DFT results

Cd1 Sc3 Zn2 (P4/mmm, No. 123) was studied in DFT-HSE06, where its theoretical E$_{gap}$ equals 0.00 eV.
Within DFT-PBEsol, Hg4 Mg1 S1 Te4 (Imm2, No. 44) is found to have a VRH shear modulus G of 13.58 GPa, an aggregate Young's modulus Y (VRH) of 36.89 GPa, a ν$_{VRH}$ of 0.358, an aggregate compressional wave velocity V$_P$ of 2.938 km/s, a transverse elastic wave velocity in the polycrystal of 1.382 km/s and a Debye temperature from elastic constants of 145.9 K.
Within r2SCAN+SOC, Hg1 K2 Se4 Si1 (I$\bar{4}$2m, No. 121) is found to have an atomic volume of 27.6 Å3/atom.
copper(III) fluoride (C2/m, No. 12) ((001) in-plane biaxial strain of -1.6%) was studied in PET-OMat-S+D3(BJ) (machine-learned potential) (remark: without LO-TO splitting), where its maximum zone-center phonon frequency (no LO-TO splitting) equals 497 1/cm.
Cu2 Hg1 Pb1 Te4 (I$\bar{4}$2m, No. 121) was studied in DFT-PBEsol, where its atomic volume equals 30.3 Å3/atom.
high-pressure clinoenstatite (magnesium metasilicate) (C2/c, No. 15) (at 8 gigapascals) was studied in optPBE-vdW, where its atomic volume equals 9.8 Å3/atom. When MgSiO3 (Pbca) at ambient pressure is measured, the volume is 10.42 Å³/atom (diffraction).
Within DFT-r2SCAN, In2 Lu1 N4 Sc1 (R$\bar{3}$m, No. 166) is found to have a theoretical lowest direct band-gap energy E$_{dir}$ of 2.201 eV.
Al1 Hf1 Y1 (P4/nmm, No. 129) was studied in DFT-PBEsol, where its electrical resistivity at 300 K equals 79.7 μΩ-cm.